Computed values

| compound | symmetry | case | experiment | method | remark | result |
|---|---|---|---|---|---|---|
| rhombohedral GeTe | - | (11-20) surface, slab thickness = 16.6 Å | - | PET-OMAD-S (machine-learned potential) | - | surface energy 0.4 J/m² |
| hexagonal Re2N | P6_3/mmc, #194 | (10-10) surface, slab thickness = 7.4 Å | - | PBEsol | - | work function 5.4 eV |
| BiSbSeTe2 | R3m | sheet, 3 layers | - | r²SCAN+D3(BJ) | doubtful | ionization energy 4.8 eV |
| trigonal Sn2GeSi | P3m1, #156 | point defect Ga_Si (next to 1 Si and 3 Sn), 25% Ga doping | - | r2SCAN | - | density of states within about 0.4 eV of the Fermi level 0.152 states/eV per atom |
| monoclinic Cd2Zn2S3Se | Pm, #6 | point defect V_S^{0} (site 3 of 3), supercell size: 32 atoms | - | r2SCAN | - | mean outward shift of the defect site's first shell of neighbours -0.277 Å; largest shift of a host atom 0.659 Å |
| monoclinic SiGe | C2/c, #15 | (001) surface, film thickness: 11.1 Å, termination: H | - | r2SCAN | - | electron affinity 3.6 eV |
| monoclinic CoNiAl2 | P2_1, #4 | - | - | EAM (force field) | - | volume 12 Å³ per atom |
| tetragonal Na2CuInP2 | P-4m2, #115 | (001) surface, slab thickness = 7.1 Å | - | PET-OMat-S (machine-learned potential) | - | surface energy 0.2 J/m² |
| tetragonal HfWFe2 | P4/mmm, #123 | - | - | PBEsol | - | magnetic moment 0.5 μB per atom |
| trigonal GeSiCSn | P3m1, #156 | (11-20) surface, slab thickness = 5.6 Å | - | PBE+D3(BJ) | - | work function 4.9 eV |
| rhombohedral In2AlGaS6 | R3, #146 | - | - | LDA | - | hole mass (harmonic mean over directions) 0.619 m_e; shear modulus (Hill average) 33.57 GPa; Young's modulus (Hill average) 90.01 GPa; highest zone-centre vibration of the computed cell 371.3 cm⁻¹; energy of mixing from InGaS3 and InAlS3 in the R32 structure -1.132 meV/atom; Poisson's ratio (Hill average) 0.341 |
| monoclinic CdZn3S3Se | Cm, #8 | with +1.6% equibiaxial strain parallel to (001) in the ordered crystal's frame | - | HSE03 | - | calculated widest gap near the Fermi level 2.337 eV; calculated gap between filled and empty levels 2.337 eV |
| c-Si | - | (001) surface, film thickness: 4.1 Å, termination: H | - | r2SCAN | - | surface energy relative to the bulk and H2 molecules 0.514 J/m² |
| ScSb3Se2Te4 | - | 2D sheet | - | HSE06 | doubtful | ionization energy 5.1 eV |
| monoclinic Ga2AlAs3 | Pm, #6 | - | - | PBE | - | calculated widest gap near the Fermi level 0.612 eV; calculated gap between filled and empty levels 0.612 eV |
| CaSi2 | Fddd | - | - | PBEsol | doubtful | density of states within about 0.4 eV of the Fermi level 0.271 states/eV per atom |
| Rh | - | slab model of the (110) surface, roughly 8 angstroms thick | - | PBE | - | calculated band gap 0.0 eV |
| monoclinic InGaTe2 | Pm, #6 | 2D sheet, 1-layer | - | PBE+D3(BJ) | - | cleavage energy 0.3 J/m² |
| L12 ScIn3 | - | (111) surface, slab thickness = 5.1 Å | - | PW91 | doubtful: it includes the strain energy of another functional's geometry | surface energy 0.7 J/m² |
| t-ZrO2 | - | (100) surface, slab thickness = 9.0 Å | - | PBEsol | - | ionization energy 5.1 eV |
| Ga2PAs | P3m1 | - | GaP0.5As0.5 (alloy, F-43m): smallest direct gap = 2.04 eV (polycrystal, 1e+17 carriers per cm³, 300 K, electroreflectance) | PBE+D3(BJ) | - | calculated smallest direct gap 1.023 eV |
| Li4C2PN3 | Amm2 | (110) surface, 6.0 Å film | - | HSE06@PBE | - | calculated band gap 3.8 eV |
| orthorhombic HfTiN | Cmmm, #65 | (010) surface, slab thickness = 11.2 Å | - | PBEsol | - | work function 3.6 eV |
| AlGaCl6 | - | sheet | - | PBE+D3 | - | ionization energy 7.9 eV |
| tetragonal SrSc2HfGe2 | I4mm, #107 | - | - | PBE | doubtful: the average over energy may be far from the value at the Fermi level itself, and can even change the other way | density of states within about 0.4 eV of the Fermi level 0.995 states/eV per atom |
| In4SnS8 | R3m | P substituting for S (next to 2 In and 1 Sn), 1 in 16 | - | LDA | doubtful: it includes the strain energy of another functional's geometry | substitution energy 2.4 eV |
| rhombohedral ZnTlGaO4 | R3m, #160 | point defect Ga_Tl^{0}, supercell size: 28 atoms | - | PBE | - | calculated widest gap near the Fermi level 0.372 eV; calculated gap between filled and empty levels 0.372 eV |
| ScGa2AlO6 | R3 | - | - | r²SCAN+rVV10 | doubtful: it includes the strain energy of another functional's geometry | energy of mixing from Sc3AlO6 and Ga3AlO6 in the R3 structure 17.71 meV/atom |
| monoclinic CaGa4O7 | C2/c, #15 | - | volume = 13.36 Å³/atom (diffraction) | PBE | - | volume 14 Å³ per atom |
| TiPtSe3Te | - | 2D sheet | - | PBEsol | - | work function 4.5 eV |
| Ga2AsSb | P3m1 | (11-20) surface, 10.6 Å film | - | r2SCAN | - | ionization energy 5.0 eV |
| orthorhombic Sr2CuO3 | Immm, #71 | (100) surface, slab thickness = 7.1 Å | - | BLYP | doubtful: it includes the strain energy of another functional's geometry | surface energy 1.3 J/m² |